{"compound": "CaYSeS", "space_group": "R3m", "method": "BLYP", "mean density of states in a window of roughly ±0.2 eV centred on EF [states/eV per atom]": 0.402, "average Fermi velocity [10⁵ m/s]": 5.490}
{"compound": "Nb-Rh-Al compound NbRh₂Al₃", "space_group": "P4/mmm", "method": "LDA", "atomic volume [Å^3/atom]": 14.0}
{"compound": "AlV3O6", "space_group": "R3", "method": "HISS", "remark": "not the ground state", "magnetic moment [μB per atom]": 0.60}
{"compound": "Ag₃FO₄Te", "space_group": "P4̄3m", "method": "SevenNet-0 (machine-learned potential)", "E_f [eV/atom]": -0.61}
{"compound": "Cl₆Cs₂Si", "space_group": "Fm3̄m", "method": "PBEsol", "remark": "doubtful", "reciprocal of the direction-averaged inverse hole effective mass [m0]": 2.075}
{"compound": "trilead tetraoxide", "space_group": "Pbam", "system": "+1.5% uniaxial strain along [010]", "method": "PBEsol", "remark": "without LO-TO splitting", "highest optical phonon frequency at Γ [cm-1]": 490, "measured": "unstrained Pb3O4 (minium, P42/mbc): highest zone-centre phonon 548 cm⁻¹ (powder, 295 K, micro-Raman)"}
{"compound": "Sc-Ir-Co-Al compound ScIrCoAl", "space_group": "I4̄m2", "method": "r2SCAN+rVV10", "atomic volume [Å^3/atom]": 14.0}
{"compound": "Co-Sn compound Co₈Sn", "space_group": "I4/mmm", "method": "AM05", "mean density of states in a window of roughly ±0.2 eV centred on EF [states/eV per atom]": 1.072, "spin polarization near the Fermi level [%]": -59.06, "maximum local spin moment [Bohr magnetons]": 1.491}
{"compound": "SiGe", "space_group": "P3m1", "system": "at 1.5 GPa", "method": "Tersoff (force field)", "frequency of the lowest Γ-point optical mode (negative values denote imaginary frequencies) [cm-1]": 71.75}
{"compound": "Mg3V2O8", "space_group": "Cmce", "system": "+1% biaxial strain in the (100) plane", "method": "MACE-MPA-0 (machine-learned potential)", "atomic volume [Å^3/atom]": 11.7}
{"compound": "In₆PSb₅", "space_group": "C222", "method": "r2SCAN", "E_f [eV/atom]": -0.25}
{"compound": "As₂SiTi₃Zr₃", "space_group": "P6̄2m", "method": "r2SCAN", "E_f [eV/atom]": -1.06}